{"formula": "trigonal Cd2HgS2Te", "sg": "P3m1", "xc": "HSE06 hybrid DFT", "computed smallest direct gap [eV]": 0.312}
{"formula": "tetragonal Al2BP3", "sg": "I-4m2", "case": "strained +4.5% in shear between [001] and [110]", "xc": "r2SCANh", "computed smallest direct gap [eV]": 1.839}
{"formula": "Mg2C3", "sg": "Pnnm", "xc": "PBEsol+D3(BJ)", "computed smallest direct gap [eV]": 2.595}
{"formula": "tetragonal LuTi2TaO8 (lutetium titanium tantalum oxide)", "sg": "I-4m2", "xc": "DD-r2SCANH", "computed smallest direct gap [eV]": 5.025}
{"formula": "tetragonal Ga2SiS", "sg": "I-42d", "case": "+1% uniaxial deformation along [100]", "xc": "HSE06 hybrid DFT", "computed smallest direct gap [eV]": 2.146, "energy relative to the unstrained cell [meV/atom]": 0.475, "uniaxial stress, positive in tension [GPa]": 0.708}
{"formula": "orthorhombic MgGe2S2Se", "sg": "Immm", "xc": "DFT-LDA", "computed smallest direct gap [eV]": 0.834}
{"formula": "rhombohedral KAl2NbO6 (potassium aluminum niobium oxide)", "sg": "R3", "xc": "r2SCAN+D3(BJ)", "computed smallest direct gap [eV]": 3.496}
{"formula": "tetragonal GaAl2N3 (gallium aluminum nitride)", "sg": "I-4m2", "case": "+0.8% uniaxial deformation along [100]", "xc": "B3LYP", "computed smallest direct gap [eV]": 5.044, "experiment": "GaAl2N3 (alloy, P63mc): band gap = 4.87 eV (film, optical transmittance and reflectance)"}
{"formula": "trigonal CsNaAsH", "sg": "P3m1", "xc": "LDA+SOC", "computed smallest direct gap [eV]": 0.756}
{"formula": "tetragonal Ca3AsClBr2", "sg": "P4/mmm", "xc": "DSH", "computed smallest direct gap [eV]": 3.413}
{"formula": "trigonal Mg2Al2S3Te2", "sg": "P-3m1", "case": "-2.4% isotropic strain within the (0001) plane", "xc": "HSE06+D3", "computed smallest direct gap [eV]": 3.735, "energy relative to the unstrained cell [meV/atom]": 10.71, "mean in-plane stress, positive in tension [GPa]": -3.068}
{"formula": "orthorhombic CaCd2Zn2Te5 (calcium cadmium zinc telluride)", "sg": "Imm2", "xc": "r2SCAN+D3(BJ)-ATM+SOC", "computed smallest direct gap [eV]": 1.284}